Crystal & Symmetry & Case & observed & Theory & Remark & Result \\
\hline
zinc pyroarsenate (Zn2As2O7) & C2/m, No. 12 & 15 GPa & Zn2As2O7 (C2/c) at ambient pressure: volume 12.13 Å³/atom (240 K, diffraction) & LDA+U & - & volume 10.2 Å^3/atom \\
Au3TaSeTe3 & R3m, No. 160 & - & - & optB88-vdW & - & hole effective mass m_h* harmonically averaged over directions 0.340 m_e \\
Na2SCl4IBr & I4 & - & - & PET-MAD-S 1.6 (machine-learned potential) & - & lowest q = 0 optical phonon frequency ν_opt (minus sign if imaginary) 25.40 cm-1 \\
InGa2AsSb2 & Cm & - & - & HSE06 hybrid DFT & doubtful: it includes the strain energy of another functional's geometry & enthalpy of formation -0.27 eV per atom \\